DFT results

In experiments on CaZrO3 (Pnma), the bulk modulus is 154 GPa (high-pressure diffraction). At the AFQMC level, cubic perovskite CaZrO3 shows a compression modulus of 176 GPa.
According to BEEF-vdW, 1T-TaS2 (P-3m1) has a compression modulus of 32 GPa.
At the r²SCAN level, Ca2YSe3 (P-3m1) (on the lattice of Ca2YS3) shows a compression modulus of 100 GPa.
According to GGA-PBEsol, Zr3Pd (Pm-3n) has a compression modulus of 125 GPa.
According to r²SCAN, CrOF2 (P4/mmm) (remark: not the ground state) has a compression modulus of 150 GPa.
As measured, CuFeO2 (delafossite, R-3m) has a bulk modulus of 156 GPa (powder, 3rd-order Birch-Murnaghan fit, high-pressure XRD). According to SevenNet-0 (machine-learned potential), CuFeO2 (C2/m) (remark: doubtful) has a compression modulus of 134 GPa.
According to PET-OMAD-S (machine-learned potential), ZnGa2SnN4 (Pm) has a compression modulus of 157 GPa.
According to MACE-MPA-0 (machine-learned potential), IrCo5Pt2 (Amm2) has a compression modulus of 236 GPa.
According to r²SCAN, NbRh (Pmma) has a compression modulus of 234 GPa.
At the SevenNet-l3i5 (machine-learned potential) level, NaIn3 (Pm-3m) shows a compression modulus of 24 GPa.
According to SevenNet-l3i5+D3(BJ) (machine-learned potential), C26H17I2NO4 (P-1) has a compression modulus of 9 GPa.
According to GGA-PBEsol, CaScS2 (R-3m) has a compression modulus of 84 GPa.